r2SCAN+D3(BJ) predicts that Re_Bi (6-fold site) in BiO2 (space group P-1) (1 in 12) has a calculated widest band gap in the vicinity of the Fermi level of 0.564 eV and a calculated occupied-unoccupied gap of 0.535 eV. Measurements on undoped BiO2 (C2/c) find an optical gap of 2.0 eV (at an unstated temperature).